* Ni4B3 (space group Pnma): DFT-PBEsol volume 8.2 Å³/atom [experiment: volume = 8.36 Å³/atom (diffraction)]
* AlB2-type B₂Y (space group P6/mmm): DFT-PBE volume 12.1 Å³/atom [experiment: volume = 12.12 Å³/atom (diffraction)]
* InAlP2 (space group I-42d): DFT-HSE06 volume 22.8 Å³/atom
* In₄Te₃ (space group Pnnm): B3LYP (remark: it relaxed far from the starting structure) volume 37.6 Å³/atom [experiment: volume = 31.62 Å³/atom (diffraction)]
* L12 AlNi₃: DFT (LDA) volume 10.5 Å³/atom
* BO₂Rb (space group R3̄c): DFT-r2SCAN volume 16.2 Å³/atom [experiment: volume = 16.12 Å³/atom (293 K, diffraction)]
* EuCdGeS4 (space group Ama2): r2SCAN+D4 volume 23.6 Å³/atom
* tetragonal STl (space group I4/mcm): HSEsol volume 25.5 Å³/atom [experiment: volume = 25.76 Å³/atom (diffraction)]
* Pt₃Ta (space group P2₁/m): PET-OMATPES (a learned potential that was trained on r2SCAN), at its own relaxed structure and not DFT's volume 15.7 Å³/atom [experiment: volume = 15.35 Å³/atom (diffraction)]
* CsCl-type OsTi: MACE-MPA-0 (a learned potential that was trained on PBE), at its own relaxed structure and not DFT's volume 14.8 Å³/atom [experiment: volume = 14.61 Å³/atom (diffraction)]
* half-Heusler IrMnSn: r2SCAN0 volume 19.4 Å³/atom [experiment: volume = 19.69 Å³/atom (diffraction)]
* Dy₂S₃ (space group Pnma): HSE06+D3 volume 20.4 Å³/atom [experiment: volume = 21.40 Å³/atom (diffraction)]